## AlMo₈Si₁₅ (space group P4mm)
DFT (r2SCAN) results
heat of formation: -0.46 eV/atom

## BaB₂O₄ (BBO) (space group P2₁/c)
hybrid DFT (HSE06) results
calculated bandgap: 6.74 eV
experiment: BaB2O4 (R3c): optical gap = 6.43 eV